DFT results

ζ-Ti₄N₃
functional: PET-MAD-S 1.6 (machine-learned potential)
E_form: -1.79 eV/atom

Cd₂HgSSe₂ (space group Cmc2₁)
functional: PET-MAD-S 1.6 (machine-learned potential)
E_form: -0.60 eV/atom

MgInAlSe4 (space group I-4)
functional: WC
remark: doubtful: it includes the strain energy of another functional's geometry
E_form: -0.83 eV/atom

Ti2GaC (space group R3m)
functional: PET-OMat-S (machine-learned potential)
E_form: -0.76 eV/atom

Mg3ZnSe3Te (space group Pm)
functional: DFT (r2SCAN)
E_form: -1.22 eV/atom

YPd₅Si (space group P4/mmm)
functional: WC
E_form: -0.83 eV/atom

PNbO₄ (space group Cmcm)
functional: WC
remark: doubtful: it includes the strain energy of another functional's geometry
E_form: -2.08 eV/atom

YScPt (space group P4/nmm)
functional: DFT (r2SCAN)
E_form: -0.99 eV/atom

Zn₃Si (space group Pmmm)
functional: DFT (r2SCAN)
E_form: 0.23 eV/atom

Mo₆BGe₂ (space group P3̄1m)
functional: PET-MAD-S 1.6 (machine-learned potential)
E_form: 0.26 eV/atom

LaZrCo₂Pb₂ (space group P3̄m1)
functional: MACE-MPA-0 (machine-learned potential)
E_form: -0.26 eV/atom

LiBaIrH₆ (space group F4̄3m)
functional: PET-MAD-S 1.6 (machine-learned potential)
E_form: -0.55 eV/atom

IrNi2InB (space group P4/mmm)
functional: optB86b-vdW
E_form: -0.19 eV/atom

PtCu (space group Pmma)
functional: AM05
remark: doubtful: it includes the strain energy of another functional's geometry
E_form: -0.09 eV/atom

NbZr₂ (space group P6/mmm)
functional: r²SCAN+D3(BJ)-ATM
E_form: 0.17 eV/atom

BaNiZnCl₆ (space group P312)
functional: hybrid DFT (HSE06)
E_form: -1.73 eV/atom

ordered Cs₀.₅Rb₀.₅ZnAs (space group P3̄m1)
functional: hybrid DFT (HSE06)
remark: doubtful: it includes the strain energy of another functional's geometry
E_form: -0.52 eV/atom

ordered Ga₀.₂Al₀.₈P (space group Imm2)
functional: DFT (LDA)
remark: doubtful: it includes the strain energy of another functional's geometry
E_form: -0.56 eV/atom

Cu₂ZnGeSeS₂Te (space group Cm)
functional: WC
remark: doubtful: it includes the strain energy of another functional's geometry
E_form: -0.33 eV/atom

AuPt₂ (space group C2/m)
functional: hybrid DFT (HSE06)
E_form: 0.09 eV/atom

Cd3Se2Te (space group I-4m2)
functional: DFT-PBEsol
E_form: -0.49 eV/atom

SrLuAgSe₃ (space group Cmcm)
functional: hybrid DFT (HSE06)
E_form: -1.65 eV/atom

LaSn (space group Cmcm)
functional: LAK
remark: doubtful: it includes the strain energy of another functional's geometry
E_form: -0.83 eV/atom

BeAuVO₄ (space group I4̄)
functional: r²SCAN+D3(BJ)
E_form: -1.92 eV/atom

ordered Ga₂Se₀.₅S₂.₅ (space group Cm)
functional: vdW-DF3-opt1
E_form: -0.67 eV/atom

CsRbLi2HfSe4 (space group P2)
functional: PET-MAD-S 1.6 (machine-learned potential)
E_form: -1.53 eV/atom

TiNbGe (space group I4/mmm)
functional: r²SCAN+rVV10
E_form: -0.60 eV/atom

SrAgTeCl (space group P4/nmm)
functional: DFT (LDA)
remark: doubtful: it includes the strain energy of another functional's geometry
E_form: -1.44 eV/atom

TiNi₂In (space group Fm3̄m)
functional: hybrid DFT (HSE06)
E_form: -0.38 eV/atom
measured: formation enthalpy = -114 kJ/mol (by high-temperature direct reaction calorimetry)

FeRu3Ga12 (space group Amm2)
functional: DFT-PBEsol
E_form: -0.34 eV/atom

CdGa₂HfO₆ (space group P3̄m1)
functional: r²SCAN+D3(BJ)
E_form: -2.34 eV/atom

Mg₄NiCu (space group I422)
functional: DFT (r2SCAN)
E_form: -0.10 eV/atom